Simulation summary

formula, space group, case, theory, remark, result, measured
Mo3B (010) surface, "Cmcm, no. 63", -, r2SCAN, -, surface formation energy 2.92 J m-2, -
Mg3MoN4, P63mc, -, HSE06, -, theoretical band gap E_g 4.32 eV, -
YFeRu, Imma, -, r2SCAN, -, theoretical band gap E_g 0.00 eV, -
Cu3SnS4, "Pmm2, no. 25", -, r2SCAN+rVV10, -, net magnetization 0.00 μB/atom, -
Mg2Rh5ZnB2 (210) surface, "P4/mbm, no. 127", -, r2SCAN, -, surface formation energy 1.97 J m-2, -
LuSc3O6, P1, -, r2SCAN, -, mass density 5.44 g/cm3; energy above the lowest-energy combination of other phases 10 meV atom⁻¹; cohesive energy 7.19 eV per atom, -
nickel(III) oxide, "R-3c, no. 167", -, r2SCAN+U, -, net magnetization 0.40 μB/atom, -
Nb5Ru4B, "I4/mmm, no. 139", no spin, r2SCAN, -, heat of formation -0.31 eV per atom, -
MgB3N3Se, "P-3, no. 147", -, r2SCAN, -, mean atomic volume 13.8 Å³/atom, -
DyMnCo4, "P6_3mc, no. 186", -, r2SCAN, 4f moments left out, largest atomic magnetic moment 3.94 μ_B; μ_0M 1.45 T; unsigned degree of spin polarisation at E_F 68 %; ferromagnetic stabilization energy relative to the lowest competing magnetic order 113 meV per magnetic atom, -
SrCuC, "I4/mmm, no. 139", -, r2SCAN, -, mass density 4.53 g/cm3; energy above the lowest-energy combination of other phases 210 meV atom⁻¹; cohesive energy 4.35 eV per atom; DOS(E_F) 0.81 per eV per atom, -
Mn2AlSn3Si3, "Cmcm, no. 63", -, r2SCAN, -, incompressibility 82 GPa, -
Cu2RuO6, "P4_2/mnm, no. 136", -, r2SCAN, -, mean atomic volume 9.8 Å³/atom, -
TiTa3N4 (310) surface, "Pm-3m, no. 221", -, r2SCAN, perhaps lowered by a distortion, surface formation energy 1.63 J m-2, -
Mg2(CH2O2N)(BO3), "C2, no. 5", (10-1)-oriented surface, r2SCAN+rVV10, -, VBM depth below vacuum 6.44 eV, -
MnAl2, "P4/mmm, no. 123", no spin, r2SCAN, -, mean atomic volume 15.5 Å³/atom, -
CaAlSn5, "C2/m, no. 12", -, r2SCAN, -, mean atomic volume 31.3 Å³/atom, -
SrMnGe2O6, C2/c, -, r2SCAN+U, -, heat of formation -2.32 eV per atom, -
BaSO4, P6222, compare: structure, LDA, -, volume V calculated within the local density approximation (LDA) 18.37 Å³/atom; E_form calculated within the LDA -2.545 eV per atom, "BaSO4 (Pnma): volume 14.44 Å³/atom (diffraction), formation enthalpy -1473.2 kJ/mol, or -2.5448 eV/atom (298 K)"
wurtzite zinc oxide, "P6_3mc, no. 186", no spin, r2SCAN+rVV10, -, mass density 5.77 g/cm3; cohesive energy 3.93 eV per atom, "ZnO (P63mc): cohesive energy 3.8 eV per atom (heat of atomization, solid oxide); ZnO (zincite, P63mc): density 5.61 g/cm³"
V8GaC4, C2/m, -, r2SCAN, -, mass density 6.03 g/cm3; energy above the lowest-energy combination of other phases 41 meV atom⁻¹; cohesive energy 5.97 eV per atom; DOS(E_F) 0.69 per eV per atom, -
ErMo3, "R-3m, no. 166", -, r2SCAN, -, mass density 9.94 g/cm3; energy above the lowest-energy combination of other phases 176 meV atom⁻¹; DOS(E_F) 0.90 per eV per atom, -
HfRu3, "Pm-3m, no. 221", -, r2SCAN, -, incompressibility 251 GPa, -
FeRu4Al3, "P4/mmm, no. 123", -, r2SCAN, -, mass density 8.53 g/cm3; energy above the lowest-energy combination of other phases 29 meV atom⁻¹; cohesive energy 5.62 eV per atom; DOS(E_F) 0.72 per eV per atom, -